Simulation summary

compound & space group & system & method & result & lab value \\
\hline
HfTe$_2$ & P$\bar{3}$m1 & - & PBE+D3(BJ) & frequency of the lowest Γ-point optical mode (negative values denote imaginary frequencies) 104.5 cm-1 & - \\
InGa$_3$S$_4$ & P3m1 & - & PET-MAD-S 1.6+D3(BJ) (machine-learned potential) & frequency of the lowest Γ-point optical mode (negative values denote imaginary frequencies) 15.78 cm-1 & - \\
tetragonal BiOBr & P4/nmm & - & PBE+D3(BJ) & frequency of the lowest Γ-point optical mode (negative values denote imaginary frequencies) 64.24 cm-1; mean clamped-ion dielectric constant 6.726; static refractive index n(0) averaged over directions 2.594; optical anisotropy Δn (n$_e$ − n$_o$) -0.382 & BiOBr (layered BiOBr, P4/nmm): refractive index 2.2 (nanostructure, at 1550 nm, in the basal plane, spectral ellipsometry) \\
In$_3$P$_2$Sb & I$\bar{4}$m2 & - & PBE+D4 & frequency of the lowest Γ-point optical mode (negative values denote imaginary frequencies) 35.74 cm-1 & - \\
MgZnO$_2$ & Cm & P = 12 GPa & MACE-MPA-0 (machine-learned potential) & frequency of the lowest Γ-point optical mode (negative values denote imaginary frequencies) 102.6 cm-1 & - \\
KSn$_3$P$_3$ & Pnma & - & PET-MAD-S 1.6 (machine-learned potential) & frequency of the lowest Γ-point optical mode (negative values denote imaginary frequencies) 16.65 cm-1 & - \\
Ni$_3$Au$_3$Sn$_2$ & P$\bar{6}$m2 & - & MACE-MPA-0 (machine-learned potential) & frequency of the lowest Γ-point optical mode (negative values denote imaginary frequencies) 34.55 cm-1 & - \\
ZrSiC2 & P3m1 & - & MACE-MPA-0 (machine-learned potential) & frequency of the lowest Γ-point optical mode (negative values denote imaginary frequencies) 126.7 cm-1 & - \\